Computed values

Cd$_{3}$Mg$_{2}$S$_{2}$Te$_{3}$ (Imm2, no. 44) | PBEsol (remark: doubtful) | mean electronic dielectric constant ε$_{∞}$: 6.729 | static refractive index n(0) averaged over directions: 2.594
red P$_{2}$Zn | EV93 | mean electronic dielectric constant ε$_{∞}$: 8.880 | static refractive index n(0) averaged over directions: 2.980 [experiment: refractive index 3.115 (single crystal, at 632.8 nm, along c, 293 K)]
In2Al3As3P2 (R3m), +1% biaxial strain in the (0001) plane, other dimensions held | PBEsol (remark: doubtful) | mean electronic dielectric constant ε$_{∞}$: 10.40 | static refractive index n(0) averaged over directions: 3.226
In$_{2}$MgO$_{6}$Sn (R3, no. 146), under uniaxial strain of +1% in the [1$\bar{1}$00] direction, other dimensions fixed | r2SCAN+D3(BJ) | mean electronic dielectric constant ε$_{∞}$: 4.043 | static refractive index n(0) averaged over directions: 2.011
AlGa$_{3}$P$_{4}$ (I$\bar{4}$2m, no. 121) | r2SCAN | mean electronic dielectric constant ε$_{∞}$: 8.817 | static refractive index n(0) averaged over directions: 2.969
AlGaMgSSeTe$_{2}$ (P1, no. 1) | PBEsol | mean electronic dielectric constant ε$_{∞}$: 7.114 | static refractive index n(0) averaged over directions: 2.667
CF$_{2}$GeLa$_{2}$N$_{4}$ (C2/m, no. 12) | EV93 | mean electronic dielectric constant ε$_{∞}$: 4.568 | static refractive index n(0) averaged over directions: 2.137
Al$_{4}$BrClI$_{2}$S$_{4}$ (P1, no. 1) | SG4 | mean electronic dielectric constant ε$_{∞}$: 3.891 | static refractive index n(0) averaged over directions: 1.973
Br$_{6}$PbRbTl (P312, no. 149), +1.5% (11$\bar{2}$0) biaxial strain, out-of-plane dimension fixed | r2SCAN | mean electronic dielectric constant ε$_{∞}$: 3.350 | static refractive index n(0) averaged over directions: 1.830
BiLaNa$_{2}$S$_{4}$ (P2/m, no. 10) | r2SCAN+D4 | mean electronic dielectric constant ε$_{∞}$: 5.969 | static refractive index n(0) averaged over directions: 2.443
MgRhTiTl (F$\bar{4}$3m, no. 216) | PBEsol (remark: doubtful) | mean electronic dielectric constant ε$_{∞}$: 27.03 | static refractive index n(0) averaged over directions: 5.199
S$_{4}$TeZn$_{5}$ (I$\bar{4}$, no. 82) | PBEsol | mean electronic dielectric constant ε$_{∞}$: 6.778 | static refractive index n(0) averaged over directions: 2.603 | double refraction (n$_{e}$ − n$_{o}$): -0.009
zinc blende SeZn (F$\bar{4}$3m, no. 216) | LDA (remark: doubtful) | mean electronic dielectric constant ε$_{∞}$: 7.510 | static refractive index n(0) averaged over directions: 2.740 [experiment: electronic permittivity 5.9 (cubic), refractive index 2.4 (at 2500 nm)]
AlNaSSe$_{3}$Zn$_{2}$ (Cm, no. 8) | r2SCAN | mean electronic dielectric constant ε$_{∞}$: 5.175 | static refractive index n(0) averaged over directions: 2.275
Li$_{2}$Se$_{4}$SnTh (P2/m, no. 10), under biaxial strain of -3% in the (001) plane | PBEsol (remark: doubtful) | mean electronic dielectric constant ε$_{∞}$: 9.978 | static refractive index n(0) averaged over directions: 3.159
AlGaInP$_{4}$Y (Pm, no. 6) | PBEsol (remark: doubtful) | mean electronic dielectric constant ε$_{∞}$: 10.23 | static refractive index n(0) averaged over directions: 3.199